Q: What does HSE06 give for shandite-type Sn2Co3S2 (-0.5% biaxial strain in the (0001) plane)?
A: The magnetic moment is 0.14 Bohr magnetons per atom.
Measurements on unstrained Sn2Co3S2 (R-3m) find a saturation moment per atom of 0.1286 μB (single crystal, 2 K, SQUID magnetometry).

Q: What does LDA give for Mn4Se3Te [Pmm2] (-3.6% uniaxial strain along [100], other dimensions held)?
A: The magnetic moment is 0.00 Bohr magnetons per atom.

Task: estimate the PBEsol result for AgMnO2 [Cmcm] (+3% biaxial strain in the (001) plane, other dimensions held).
Answer: magnetic moment 1.00 Bohr magnetons per atom

Q: What does PBEsol give for Ga2Mn6CN [P4/mmm] (-2.25% uniaxial strain along [001])?
A: The magnetic moment is 0.72 Bohr magnetons per atom.

Q: What does WC give for CoCrLi2P2 [P-4m2]?
A: The magnetic moment is 0.29 Bohr magnetons per atom.

Task: estimate the PBE result for VMoN2 [P4/mmm] (at 3 GPa) (remark: doubtful).
Answer: magnetic moment 0.08 Bohr magnetons per atom

Q: What does PBEsol give for Ni8CO [P4/mmm] (+3% uniaxial strain along [001], other dimensions held)?
A: The magnetic moment is 0.25 Bohr magnetons per atom.

Task: estimate the PBE result for GaCoMn2N [P4/mmm] (+6.75% shear strain between [100] and [001]).
Answer: magnetic moment 0.60 Bohr magnetons per atom

Task: estimate the PBE+D3(BJ) result for BiVS4 [P2/m] (+1.5% uniaxial strain along [010], other dimensions held).
Answer: magnetic moment 0.03 Bohr magnetons per atom

Task: estimate the r²SCAN result for CeAgCuGe2 [I-4m2].
Answer: magnetic moment 0.19 Bohr magnetons per atom

Task: estimate the PBE+U result for SrMn2B2O6 [I-42m].
Answer: magnetic moment 0.00 Bohr magnetons per atom

Q: What does r²SCAN give for TiTa2 [Fd-3m] (on the lattice of HfTa2)?
A: The magnetic moment is 0.47 Bohr magnetons per atom.

Q: What does r²SCAN give for NiFe [R-3m] (+1.5% biaxial strain in the (0001) plane)?
A: The magnetic moment is 1.76 Bohr magnetons per atom.
Measurements on unstrained Fe0.5Ni0.5 (alloy, Fm-3m) find a saturation moment per atom of 1.56 μB (single crystal, 300 K, disordered, volume magnetization).

Q: What does PBEsol give for Ti2YScO6 [P3m1]?
A: The magnetic moment is 0.19 Bohr magnetons per atom.

Task: estimate the PBEsol result for a sheet of CuCl2 (+2% biaxial strain in its plane).
Answer: magnetic moment 0.00 Bohr magnetons per atom

Task: estimate the PBEsol result for TaAlCo6 [P-6m2].
Answer: magnetic moment 0.66 Bohr magnetons per atom